Simulation summary

1. GeSi2N4 (P21/m), -1.6% uniaxial strain along [010]: GFN1-xTB (tight binding) average volume per atom 12 Å3/atom
2. B2 cobalt aluminide, +1% biaxial strain in the (110) plane, other dimensions held: PBE mean NN distance 2.478 Å, distance from aluminum to the closest atom in its first coordination shell 2.478 Å, longest center-to-vertex distance in the Al coordination polyhedron 2.495 Å
3. hafnium nitride (P63/mmc): PET-OMAD-S (machine-learned potential) average volume per atom 11 Å3/atom [experiment: HfN (Fm-3m): volume 11.53 Å³/atom (diffraction)]
4. diamond-cubic germanium (Fd-3m): LDA average volume per atom 22 Å3/atom [experiment: volume 22.64 Å³/atom (298 K, diffraction)]
5. TaNb4N5 (C2/m): MACE-MPA-0 (machine-learned potential) bulk elastic modulus 288 GPa
6. sodium bismuth tin oxide NaBiSn2O6 (P4mm), at 3 GPa: r²SCAN conduction-band effective mass 0.31 m0
7. ordered Sn0.125Si0.875 (R3m), -2% biaxial strain in the (0001) plane: GFN1-xTB (tight binding) average volume per atom 22 Å3/atom
8. potassium thallium oxide KTlO2 (R-3m): PBE average volume per atom 16 Å3/atom
9. ordered Mg0.5Cd0.5Te (P3m1): PBE (remark: doubtful) direction-averaged optical dielectric constant 6.824, mean long-wavelength refractive index 2.612
10. ordered W0.25Mo0.75S2 (P-6m2), +1.5% uniaxial strain along [11-20]: PBE+D3(BJ) E(ε) − E(0) 2.447 meV per atom, stress along the uniaxial loading direction (positive for tension) 3.143 GPa
11. Cd2SeTe (R3m), +2% biaxial strain in the (0001) plane, other dimensions held: revPBE+D3(BJ) lowest zone-centre optic mode frequency (negative when imaginary) 28.94 cm^-1
12. tantalum niobium nitride TaNb5N6 (Pmm2), +0.5% biaxial strain in the (100) plane: PBEsol longest center-to-vertex distance in the Ta coordination polyhedron 2.213 Å, relative change in the (100) interplanar spacing -0.363 %
13. cubic diamond (carbon), -1.5% uniaxial strain along [110], other dimensions held: PBEsol (remark: without LO-TO splitting) highest-frequency Γ mode without LO–TO splitting 1346 cm^-1 [experiment: unstrained C (diamond, Fd-3m): highest zone-centre phonon 1332 cm⁻¹ (single crystal, Raman)]
14. Heusler YbAu2In, -1.5% biaxial strain in the (111) plane: LDA (VWN) D(E) averaged from about 0.2 eV below to about 0.2 eV above EF 1.149 states/eV per atom, Fermi velocity averaged over the Fermi surface 3.346 10⁵ m/s
15. YNbO4 (P-4m2), at 2 GPa: rVV10 (remark: doubtful) conduction-band effective mass 0.63 m0
16. zirconium platinum sulfide Zr3PtS8 (R-3m), -1% biaxial strain in the (11-20) plane: PBE (remark: doubtful) conduction-band effective mass 0.45 m0